DFT results

Tb2BiO2 in I4/mmm | BEEF-vdW | net moment 2.37 μB per atom
Nb5Mo in P4/mmm, (110)-oriented surface, thickness t = 6.9 Å | SOGGA | density of states within about 0.2 eV of the Fermi level 1.104 states/eV per atom
TaMo2 in P4/mmm, (110)-oriented surface, thickness t = 4.5 Å | LDA (VWN) | density of states within about 0.2 eV of the Fermi level 1.224 states/eV per atom
AgCuSbS4 in Imma | v2-sregTM | density of states within about 0.4 eV of the Fermi level 0.392 states/eV per atom
V2Ti2O7 in C2/m, (010)-oriented surface, thickness t = 8.6 Å | PET-OMat-S (machine-learned potential) | surface energy 0.99 J/m²
Fe3C-type Pt3Si | BEEF-vdW | density of states within about 0.4 eV of the Fermi level 0.314 states/eV per atom
LaFAt2 in R3m, two-dimensional (2D) nanosheet, N = 3 layers | TM (remark: doubtful: the result may have an error that comes from the set-up or the analysis) | electron affinity 3.54 eV
Sc2PdSi2, (100) slab, around 13 Å in thickness, indices relative to the ordered structure's axes, outermost Sc exchanged for Zr | GGA-PBEsol | density of states within about 0.2 eV of the Fermi level 0.545 states/eV per atom
AlB2 in P6/mmm, Cu substituting for Al, 1 in 8 | PET-MAD-S 1.6 (machine-learned potential) | substitution energy 0.90 eV
Mg3Zr in P4/mmm, neutral Mg-on-Zr antisite defect (MgZr), 32-site supercell | r²SCAN | density of states within about 0.4 eV of the Fermi level 0.573 states/eV per atom
Ca4ZrPd5 in P4/mmm | GGA-PBEsol (remark: without LO-TO splitting) | top optical phonon 216 cm⁻¹
RhPt2Zn4 in I4/mmm, neutral Rh vacancy defect (VRh), 28-atom host supercell, chemical potentials taken from the elemental phases | GGA-PBEsol | defect formation energy 2.00 eV
Rb2TiF5 in Immm, (100)-oriented surface, thickness t = 10.0 Å | r²SCAN | ionization potential 1.81 eV
HfSbSe4 in C2/m, two-dimensional (2D) nanosheet, N = 2 layers | r²SCAN-L (remark: doubtful) | work function 5.65 eV
TlCdCrCl6 in P312 | GGA-PBEsol | hole mass (harmonic mean over directions) 3.434 m_e | shear modulus (Hill average) 7.91 GPa | Young's modulus (Hill average) 21.15 GPa | elastic constant C11 43.14 GPa | elastic constant C12 24.43 GPa | elastic constant C13 15.34 GPa
YNiSn in P-62m | GGA-PBEsol | density of states within about 0.2 eV of the Fermi level 0.383 states/eV per atom | shear modulus (Hill average) 57.21 GPa | Young's modulus (Hill average) 145.3 GPa | elastic constant C11 179.6 GPa | elastic constant C12 55.95 GPa | elastic constant C13 83.38 GPa
In2SiS3 in P-1, neutral S-on-In antisite (1-fold site), 36-atom cell | rVV10 | calculated widest gap near the Fermi level 1.027 eV | calculated gap between filled and empty levels 0.000 eV
B3PAsSb in Cm, (010) surface, 3.4 Å film | MS1 | electron affinity 4.04 eV
In5GaP4Sb2 in C222, neutral Sb-on-P antisite defect (SbP), 24-atom host supercell, chemical potentials taken from the elemental phases | MS1 (remark: doubtful: it includes the strain energy of another functional's geometry) | defect formation energy 0.46 eV
Tl5BiSe4 in C2/m, (010)-oriented surface, thickness t = 8.6 Å | PET-OMat-S (machine-learned potential) | surface energy 0.20 J/m²
SrMgAl4 in P6/mmm | GGA-PBEsol | elastic constant C33 67.93 GPa | elastic constant C44 21.60 GPa | Poisson's ratio (Hill average) 0.278 | longitudinal speed of sound in a polycrystal 5.303 km/s | transverse speed of sound in a polycrystal 2.940 km/s | elastic Debye temperature 348.4 K
ordered Ga0.5Al0.5Cl2 in P2_1/c, substitutional Se on the Cl site (SeCl) (site 2 of 4), 1 out of 16 | r²SCAN+rVV10 | substitution energy 2.39 eV
LaRhSn2 in R-3m | MS1 | density of states within about 0.4 eV of the Fermi level 0.507 states/eV per atom
La2Au in Pnma | r²SCAN | lattice constant a 7.461 Å | lattice constant b 5.183 Å | lattice constant c 9.501 Å | density 8.583 g/cm³ | mean distance to the nearest neighbour 3.058 Å | shortest distance between two atoms 3.047 Å [experiment: a = 7.506 Å (single crystal, 295 K, single-crystal X-ray diffraction, on the paper's own axes)]